Calculated properties

Task: estimate the anisotropic Eliashberg theory in r²SCAN result for Li2Sc2MgTi2B12 (R3m).
Answer: Tc (anisotropic Eliashberg, r2SCAN) 46.0 K

Q: What does r2SCAN meta-GGA give for CoNi2Cu (R-3m, rhombohedral) (remark: the magnetic order is undecided)?
A: The maximum local moment m_max is 2.00 Bohr magnetons, the saturation magnetization is 0.86 T, the abs((N_↑ − N_↓)/(N_↑ + N_↓)) at EF is 65 % and the min(E_non-FM) − EFM is 2 meV per magnetic atom.

Q: What does r2SCAN meta-GGA give for the (10-10) surface of IrB (P-6m2)?
A: The γ_surf is 1.99 J/m².

Q: What does r2SCAN meta-GGA give for FeGeS (Pmn21, orthorhombic)?
A: The formation energy per atom is -0.20 eV/atom.

Task: estimate the r2SCAN meta-GGA result for HfNb2C3 (P4/nmm, tetragonal).
Answer: modulus of elasticity in shear 210 GPa and Young's modulus (Y) 506 GPa

Task: estimate the Boltzmann equation in PET-MAD, on a structure that the potential relaxed and DFT didn't result for Rb3NaCaW3O12 (Ia-3) (temperature: 300).
Answer: coherence (tunnelling) conductivity normalised to total κL at 300 K (BTE, MLIP force constants) 44.00 %, four-phonon scattering rate normalized to the total rate for heat-carrying phonons at 300 K (BTE with MLP force constants) 9.0 %, Λ at κ_cum/κL = 0.5 (MLP-based phonon BTE, 300 K) 6.4 nm, phonon thermal conductivity along a at 300 K from the BTE with MLIP force constants 0.89 W m⁻¹ K⁻¹, lattice thermal conductivity κb at 300 K from BTE calculations with an ML potential 0.89 W m⁻¹ K⁻¹ and lattice thermal conductivity κL in the c direction at 300 K from the phonon BTE with a machine learning interatomic potential 0.89 W m⁻¹ K⁻¹

Task: estimate the at 0 K, LDA result for LiSi2As3 (Cmc21).
Answer: maximum clamped Pockels coefficient r^S 7.44 pm/V, maximum n³r (clamped) 335.2 pm/V and highest ratio of constant-strain n³r to relative permittivity along the field 22.00 pm/V

Q: What does r²SCANh give for Zn2I5Cl (C2/c, monoclinic)?
A: The total (electronic + ionic) dielectric constant is 7.0.

Task: estimate the r2SCAN meta-GGA result for TlSc4Te7 (P-3m1).
Answer: calculated band gap 0.00 eV

Q: What does r2SCAN meta-GGA give for Sc3S2Cl2 (R-3m, rhombohedral)?
A: The crystal density is 3.14 g/cm3, the energy relative to the most stable decomposition products is 26 meV per atom, the energy of cohesion is 5.11 eV/atom and the density of states at the Fermi energy is 0.56 per eV per atom.

Q: What does HSE06 hybrid DFT give for chalcopyrite MgGeAs2?
A: The calculated band gap is 1.57 eV.

Q: What does r²SCAN+U give for Na2Ta4O11 (R-3c) (no spin)?
A: The modulus of elasticity in shear is 57.8 GPa and the Young's modulus (Y) is 155 GPa.

Q: What does r2SCAN meta-GGA give for the (211) face of Sr2TiGeO6 (Fm-3m, cubic)?
A: The γ_surf is 1.20 J/m².

Q: What does r²SCAN+rVV10 give for LaO(O2) (C2/m, monoclinic)?
A: The bulk modulus K is 108 GPa.

Task: estimate the r2SCAN meta-GGA result for Ca12N (P-3m1).
Answer: phonon-limited resistivity at 300 K along the most conductive direction (r2SCAN) 16.13 μΩ cm, ρ_max/ρ_min over crystal directions in r2SCAN 7.31, phonon contribution to the resistivity at 77 K (Ziman formula, r2SCAN meta-GGA) 3.92 μΩ cm, r2SCAN relative temperature coefficient of the electron-phonon resistivity, d(ln ρ)/dT, at 300 K 0.356 % per K, Drude mean free time of electrons at 300 K from the r2SCAN functional 32.0 fs and intraband plasma energy at the r2SCAN level 2.60 eV

Q: What does r2SCAN meta-GGA give for HfOBr2 (Immm, orthorhombic)?
A: The calculated lowest direct bandgap is 2.70 eV.

Task: estimate the GGA-PBEsol result for ScGaSi (Cmcm, orthorhombic).
Answer: bulk modulus K 90 GPa

Q: What does r²SCAN+U give for Rb2CoO4 (Pnma, orthorhombic)?
A: The maximum local moment m_max is 0.54 Bohr magnetons, the saturation magnetization is 0.00 T and the min(E_non-FM) − EFM is -2 meV per magnetic atom.

Task: estimate the r2SCAN meta-GGA result for Li2Ti2CoIrSi2 (I-42d) (temperature: 300).
Answer: κL along the highest-κ direction at 300 K (r2SCAN, BTE) 11.74 W m⁻¹ K⁻¹, lattice contribution to the thermal conductivity at 300 K (directional average, single isotope per element, r2SCAN + BTE) 11.86 W m⁻¹ K⁻¹, Γ_4ph/Γ_total of heat-carrying phonons at 300 K (r2SCAN, BTE) 2.0 %, thermal-conductivity-weighted median phonon mean free path at 300 K from r2SCAN BTE calculations 90.8 nm, r2SCAN phonon thermal conductivity in the a direction at 300 K from Boltzmann transport theory 11.74 W m⁻¹ K⁻¹ and phonon thermal conductivity along b at 300 K from r²SCAN Boltzmann transport calculations 11.74 W m⁻¹ K⁻¹

Q: What does r2SCAN meta-GGA give for Ti4TaN3 (R-3m, rhombohedral)?
A: The mean atomic volume is 11.6 Å³ per atom.

Task: estimate the r2SCAN meta-GGA result for ReRuB4 (P-6m2, hexagonal).
Answer: mean atomic volume 9.0 Å³ per atom

Task: estimate the r2SCAN meta-GGA result for the (112) face of MoTc4BeSi2 (I4/mcm, tetragonal).
Answer: work function Φ 4.54 eV

Task: estimate the r2SCAN meta-GGA result for CuAu-type InGaP2 (temperature: 300).
Answer: κL along c at 300 K (r2SCAN-BTE) 52.29 W m⁻¹ K⁻¹

Task: estimate the rev-vdW-DF2 result for Mg2Cd2Te3I2 (I-4m2, tetragonal).
Answer: formation energy per atom -0.70 eV/atom

Q: What does r2SCAN meta-GGA give for La3Pt4 (R-3)?
A: The crystal density is 12.19 g/cm3, the energy relative to the most stable decomposition products is -5 meV per atom, the energy of cohesion is 6.16 eV/atom and the density of states at the Fermi energy is 0.47 per eV per atom.

Task: estimate the linear response in PBEsol result for Pd5BH4 (C2/m, monoclinic).
Answer: dimensionless e-ph coupling constant 0.44

Task: estimate the r2SCAN meta-GGA result for the (11-20) face of Mg2Cd2SeS3 (R3m, rhombohedral).
Answer: γ_surf 0.50 J/m²

Task: estimate the r2SCAN meta-GGA result for Dy6ReO12 (R-3, rhombohedral).
Answer: formation energy per atom -3.50 eV/atom

Task: estimate the r2SCAN meta-GGA result for AuBr (P42/ncm, tetragonal).
Answer: mean atomic volume 29.3 Å³ per atom
Measurements on it find a volume of 28.02 Å³/atom (diffraction).

Q: What does r2SCAN meta-GGA give for Sc2Fe3Co (P4332, cubic)?
A: The formation energy per atom is -0.25 eV/atom.

Q: What does r2SCAN meta-GGA give for LiMnAg (P4/nmm)?
A: The crystal density is 5.86 g/cm3, the energy of cohesion is 2.59 eV/atom and the density of states at the Fermi energy is 0.482 per eV per atom.

Q: What does r²SCAN+U with the gap of HSE06, with independent particles give for monoclinic CuO?
A: The imaginary part of the film's refractive index at 248 nm is 0.81 and the 248 nm refractive index (RI) of the film is 2.71.